First-principles data

the Sr-Pd-In compound SrPd4In [F-43m] was studied in r²SCAN-L, where its D(E) averaged from about 0.2 eV below to about 0.2 eV above EF equals 0.444 states/eV per atom.

AlGa3N3As [Pm] was studied in LAK, where its calculated E_gap equals 0.00 eV.

Within DFT (r2SCAN), delta′-niobium nitride [P6_3/mmc] (under uniaxial strain of +1.5% in the [1-100] direction, other dimensions fixed) is found to have an avg. NN distance rNN of 2.217 Å, a minimum first-shell coordination distance d_min of N of 2.217 Å and a maximum distance from N to its first-shell neighbors of 2.228 Å.

Within DFT (PBEsol), CaNi2P4 (calcium nickel phosphide) [I4/mmm] is found to have an enthalpy of formation of -0.68 eV/atom.

A15 IrCr3 was studied in optB88-vdW, where its enthalpy of formation equals -0.06 eV/atom.

Within DFT (PBEsol), AgAlS2 [P-4m2] is found to have a calculated E_gap of 1.42 eV. Experiment gives AgAlS2 (chalcopyrite, I-42d) a band gap of 3.13 eV.

MgInGa4S8 [F-43m] (-1% uniaxial strain along [111]) was studied in DFT (r2SCAN), where its a-axis length equals 10.38 Å, its ρ equals 4.003 g/cc, its avg. NN distance rNN equals 2.450 Å, its minimum first-shell coordination distance d_min of Ga equals 2.457 Å, its maximum distance from Ga to its first-shell neighbors equals 2.522 Å and its avg. transverse strain εT equals 0.285 %.

AlSeCl7 [P1] (external pressure of 2 GPa) was studied in rVV10, where its average volume per atom equals 24.0 A^3/atom. When AlSeCl7 (P1) at ambient pressure is measured, the volume is 28.02 Å³/atom (diffraction).

Within DFT (r2SCAN), the Pt-Au-Al compound PtAuAl2 [Fm-3m] is found to have a ρ of 12.24 g/cc, an avg. NN distance rNN of 2.698 Å, an a-axis length of 6.231 Å and a mean Au-site bond distance (CN = 8) of 2.698 Å.

Within DFT (PBEsol), LaCN2F [Cmcm] (remark: without LO-TO splitting) is found to have a maximum zone-center phonon frequency (no LO-TO splitting) of 2092 cm-1.

Within DFT (r2SCAN), V2WO8 (vanadium tungsten oxide) [Cm] is found to have an enthalpy of formation of -2.39 eV/atom.

Within HISS, Fr2BaSrF6 [Fm-3m] (-2% biaxial strain in the (111) plane) is found to have an average volume per atom of 24.0 A^3/atom.

Sn3HgS2Te2 [Cm] was studied in DFT (LDA), where its D(E) averaged from about 0.4 eV below to about 0.4 eV above EF equals 0.154 states/eV per atom.

NaLi2Bi [Immm] was studied in PBEsol+SOC, where its calculated E_gap equals 0.00 eV.

Within DFT (r2SCAN), Cd4MgS2Se3 [Imm2] (+1.5% (001) biaxial strain) is found to have a lowest zone-center optical phonon frequency (negative if imaginary) of 37.69 cm-1, a one-third of the trace of the high-frequency dielectric tensor of 5.635 and a mean long-wavelength refractive index of 2.374.

Within DFT (r2SCAN), MgGePAs [I2_12_12_1] is found to have a one-third of the trace of the high-frequency dielectric tensor of 9.144 and a mean long-wavelength refractive index of 3.024.

NaKF2 [R-3m] was studied in CAM-B3LYP, where its calculated Eg^dir equals 11.29 eV.

Within DD-PBE0, AlBNP [P3m1] (-1% uniaxial strain along [1-100]) is found to have a calculated E_gap of 1.99 eV.

the Ba-Sr-Ca-Cu compound BaSrCa2Cu [P4/mmm] was studied in rMS-RPBEl, where its D(E) averaged from about 0.2 eV below to about 0.2 eV above EF equals 1.006 states/eV per atom.

the Sc-Ni-Al compound Sc3NiAl5 [P-62m] (keeping the La3NiAl5 lattice) was studied in r²SCAN-L, where its calculated E_gap equals 0.00 eV.

Within DFT (r2SCAN), PbGaAlO4 (lead gallium aluminum oxide) [P4/nbm] is found to have a lowest zone-center optical phonon frequency (negative if imaginary) of -68.43 cm-1.

Sc3TaO7 (scandium tantalum oxide) [C222_1] was studied in hybrid DFT (HSE06), where its average electron effective mass equals 1.37 m_0.

Within DFT (PBEsol), Y2AsTe [R3m] is found to have a mean ρ0 × λ over crystal directions of 23.64 10⁻¹⁶ Ω m², an ab-plane ρ × λ of 17.36 10⁻¹⁶ Ω m², a c-axis resistivity scaling figure of merit (ρ0λ) of 85.55 10⁻¹⁶ Ω m², a Poisson's ratio (Hill) of 0.243, a vL (polycrystal) of 4.728 km s⁻¹ and a shear sound speed (polycrystalline) of 2.755 km s⁻¹.

SnCaBeSiP4 [I-4] was studied in PET-MAD-S 1.6 (machine-learned potential), where its average volume per atom equals 22.3 A^3/atom.